At the r²SCANh level, BeCd$_4$MgS$_6$ in Cm shows a calculated energy gap of 2.94 eV.
According to r2SCAN, SZr$_2$ in P6$_3$/mmc (at 2.5 GPa) has an a-axis length of 3.420 Å, a c of 11.87 Å, a density ρ of 5.924 g/cc, an avg. NN distance r$_{NN}$ of 2.637 Å, a minimum first-shell distance around S of 2.637 Å and a longest S–neighbour distance in the first coordination sphere of 2.637 Å.
At the r²SCAN+D3(BJ) level, Pt$_3$SSe$_5$ in P31m (+1.5% uniaxial strain along [11-20], other dimensions held) shows a calculated energy gap of 0.00 eV.
At the r²SCAN+rVV10 level, FeNb$_6$Sn$_2$ in P-62m shows a mean atomic volume of 18.0 Å3/atom.
At the r²SCAN+D3(BJ) level, WSe2 in P-6m2 (at 4 GPa) shows an orientationally averaged effective hole mass (harmonic average) of 0.999 m₀. As measured, WSe2 (monolayer, P63/mmc) has a hole mass of 0.45 m_e (monolayer, temperature dependence of Shubnikov-de Haas oscillation amplitude).
According to PBEsol0, Cu$_2$GeMgSe$_4$ in I-42m has a calculated smallest valence-to-conduction band gap at the same k-point of 1.764 eV.
According to LDA, Co4Cu5Ni in P2/m (+1.6% uniaxial strain along [100]) has a net magnetic moment μ of 0.70 Bohr magnetons per atom.
According to MS-PBEl, Re4Fe7RhSi4 in P-43m has a net magnetic moment μ of 0.65 Bohr magnetons per atom.
At the r²SCAN+rVV10 level, Bi$_4$NiPd$_3$Zr$_4$ in Fmm2 shows a calculated energy gap of 0.00 eV.
At the PBEsol level, Co$_4$Fe$_3$ in R3 shows a calculated energy gap of 0.00 eV.
At the HSE06+D3 level, Ne in Fm-3m shows a calculated energy gap of 14.71 eV. When Ne (Fm-3m) is measured, the band gap is 21.58 eV (at an unstated temperature, by optical transmission, on a film).
According to r2SCAN, MgCdMn2Te4 in R3m (remark: not the ground state) has a C33 of 63.72 GPa, a C44 of 11.50 GPa, a highest spin moment of any atom of 4.619 μ_B, a VRH Poisson's ratio of 0.353, a longitudinal sound velocity v$_l$ (polycrystalline) of 3.513 km s⁻¹ and a speed of sound (shear waves, polycrystal) of 1.676 km s⁻¹.
According to PBEsol, AlNiO3 in R3c has a C33 of 385.3 GPa, a C44 of 113.0 GPa, a highest spin moment of any atom of 0.732 μ_B, a VRH Poisson's ratio of 0.295, a longitudinal sound velocity v$_l$ (polycrystalline) of 8.743 km s⁻¹ and a speed of sound (shear waves, polycrystal) of 4.713 km s⁻¹.
According to PBEsol, SSiU in P4/nmm (+2.4% biaxial strain in the (001) plane, other dimensions held) has a net magnetic moment μ of 0.59 Bohr magnetons per atom.
At the LDA level, CsCl-type BaS shows a conduction-band effective mass of 0.35 m₀.
According to LDA, Co2WSi2 in I4/mmm has a DOS near E$_F$ (about ±0.2 eV) of 0.740 states/eV per atom.
According to BEEF-vdW, AuBr$_2$I$_3$Tl$_2$ in P-1 has a calculated energy gap of 0.35 eV.
At the r2SCAN level, FeMnNi3 in Cmcm (at 10 GPa) shows a longest Mn–neighbour distance in the first coordination sphere of 2.643 Å and a relative volume variation of -4.944 %.
At the rVV10 level, CBrN in P4/nmm (at 1.5 GPa) shows a mean atomic volume of 19.7 Å3/atom.
According to HSE06, Be2Zn3S5 in R3m (+1.2% uniaxial strain along [0001]) has a calculated smallest valence-to-conduction band gap at the same k-point of 3.851 eV.
According to PBEsol, Hf3RuRh2 in P4/mmm (at 8 GPa) has a mean atomic volume of 16.1 Å3/atom.
According to HSE06, HKP in P1 (+3% uniaxial strain along [100], other dimensions held) has a conduction-band effective mass of 0.49 m₀.
At the HSE06 level, UPdAs2 in P4/nmm shows a DOS near E$_F$ (about ±0.2 eV) of 0.365 states/eV per atom, a spin polarization ratio near the Fermi energy of 43.48 % and a highest spin moment of any atom of 1.827 μ_B. In experiments on it, the ordered moment is 1.69 μB (for U, 8.7 K, neutron diffraction).
According to PBEsol, CuAu-ordered AsGa$_2$P (+2% biaxial strain in the (001) plane, other dimensions held) (remark: without LO-TO splitting) has a highest phonon wavenumber at q = 0 (without LO–TO splitting) of 326 cm^-1.
According to HSE06, Fe3Si in Fm-3m (-2.4% uniaxial strain along [001]) (remark: doubtful) has a mean atomic volume of 12.2 Å3/atom. Experimentally, unstrained Fe3Si (Fm-3m) has a volume of 11.34 Å³/atom (diffraction).
According to HSE06+BSE, BaCaAl4O8 in Pm (-1.5% biaxial strain in the (100) plane) has a binding energy E$_b$ of the lowest-energy direct exciton of 0.826 eV, an energy of the first bright exciton of 5.427 eV, a power reflection coefficient at 589 nm of 9.475 % and a refractive index n (λ = 589 nm) of 1.889.
At the TM level, Au$_2$InSb in Pm shows a DOS near E$_F$ (about ±0.4 eV) of 0.408 states/eV per atom.
At the PBEsol level, SrFeBi2O6 in R3 (+1% uniaxial strain along [0001]) shows a net magnetic moment μ of 0.40 Bohr magnetons per atom.
According to MACE-MPA-0 (machine-learned potential), AlCoGe in I-4m2 has a mean atomic volume of 14.8 Å3/atom.
According to rVV10, CO$_2$ in P4$_2$/mnm (at 0.5 GPa) (remark: doubtful) has an orientationally averaged effective hole mass (harmonic average) of 2.929 m₀.
According to MACE-MPA-0 (machine-learned potential), CuAuSn in I4/mmm has a heat of formation of -0.09 eV per atom.
According to HSE06+D3(BJ), O$_3$S in P-42$_1$c (at 1 GPa) has a calculated energy gap of 7.63 eV.